First-principles data

rhombohedral AlGa2InO6 [R3], substitutional Mg impurity at the Al site (Mg_Al), substituted fraction x = 1/4 / DFT (PBE) / cell parameter a 5.160 Å / cell parameter along the c axis 13.79 Å / average distance from the impurity site to the 6 nearest atoms 2.098 Å / relative change in mean atomic volume 1.650 %
rutile titanium dioxide [P4_2/mnm] / DFT (PBEsol) / cell parameter a 4.598 Å / cell parameter along the c axis 2.947 Å [measured: a = 4.593 Å (rutile)]
willemite-II silicon nitride, substitutional Al impurity at the Si site (Al_Si), x_Al = 4.17% / DFT (PBEsol) / cell parameter a 6.471 Å / average distance from the impurity site to the 4 nearest atoms 1.855 Å / relative change in mean atomic volume 0.748 %
monoclinic AlGaO3 [Cm], substitutional Sn impurity at the Ga site (Sn_Ga) (6-fold site), x_Sn = 16.7% / DFT (PBEsol) / cell parameter a 12.22 Å / length of lattice vector b 3.022 Å / cell parameter along the c axis 5.777 Å / average distance from the impurity site to the 6 nearest atoms 2.153 Å / relative change in mean atomic volume 4.060 %
InAlPSb [Pm] / DFT (PBEsol) / cell parameter a 7.386 Å / length of lattice vector b 4.236 Å / cell parameter along the c axis 7.354 Å / volumetric mass density 4.507 g/cm³ / average nearest-neighbor distance ⟨d_NN⟩ 2.501 Å / average distance between Sb and its 4 nearest neighbours 2.690 Å
cubic Cu (copper) [Fm-3m], Pt substitutional (Pt_Cu), substituted fraction x = 1/27 / DFT (PBE) / cell parameter a 3.649 Å / average distance from the impurity site to the 12 nearest atoms 2.611 Å / relative change in mean atomic volume 1.441 %
monoclinic ordered Hf0.6Zr0.4N [C2/m], substitutional C impurity at the N site (C_N) (next to 6 Hf), substituted fraction x = 1/15 / DFT (PBE) / cell parameter a 5.597 Å / length of lattice vector b 3.238 Å / cell parameter along the c axis 13.33 Å / average distance from the impurity site to the 6 nearest atoms 2.260 Å / relative change in mean atomic volume 0.520 %
trigonal TiSi5C6 [P3m1] / DFT (PBEsol) / cell parameter a 3.112 Å / cell parameter along the c axis 15.37 Å
hexagonal MoSeTe [P6_3mc] / rev-vdW-DF2 / cell parameter a 3.418 Å / cell parameter along the c axis 13.49 Å / volumetric mass density 7.357 g/cm³ / average nearest-neighbor distance ⟨d_NN⟩ 2.610 Å / average spacing between adjacent layers 6.747 Å
rhombohedral ordered Ga0.6Al0.4As [R3m], substitutional P impurity at the As site (P_As) (site 1 of 5), substituted fraction x = 1/20 / DFT (PBEsol) / cell parameter a 4.001 Å / cell parameter along the c axis 48.91 Å / average distance from the impurity site to the 4 nearest atoms 2.392 Å / relative change in mean atomic volume -0.572 %
monoclinic Ti3CN2 [P2_1/m] / DFT-LDA / cell parameter a 5.156 Å / length of lattice vector b 2.973 Å / cell parameter along the c axis 7.281 Å
orthorhombic Al2Y2GeSi [Amm2] / DFT (PBEsol) / cell parameter a 5.692 Å / length of lattice vector b 4.008 Å / cell parameter along the c axis 10.26 Å / volumetric mass density 4.719 g/cm³ / average nearest-neighbor distance ⟨d_NN⟩ 2.742 Å / shortest interatomic distance d_min 2.651 Å
1T-TiSe2 [P-3m1] / r2SCAN+D3(BJ) / cell parameter a 3.536 Å / cell parameter along the c axis 6.030 Å / volumetric mass density 5.233 g/cm³ / average nearest-neighbor distance ⟨d_NN⟩ 2.546 Å / average spacing between adjacent layers 6.030 Å [measured: a = 3.536, c = 6.021 Å (powder X-ray diffraction), density = 5.26 g/cm³ (hexagonal)]
orthorhombic BaTiO3 (BTO) [C222_1] / DFT (PBEsol) / cell parameter a 5.709 Å / length of lattice vector b 9.850 Å / cell parameter along the c axis 13.90 Å
rocksalt niobium monocarbide / DFT (PBE) / cell parameter a 4.476 Å / volumetric mass density 7.770 g/cm³ / average nearest-neighbor distance ⟨d_NN⟩ 2.238 Å / shortest interatomic distance d_min 2.238 Å [measured: a = 4.47 Å (face centered cubic), density = 7.788 g/cm³]
K2PtC2 [P-3m1] / r2SCAN meta-GGA / cell parameter a 5.138 Å / cell parameter along the c axis 5.198 Å [measured: a = 5.123 Å (298 K, neutron powder diffraction)]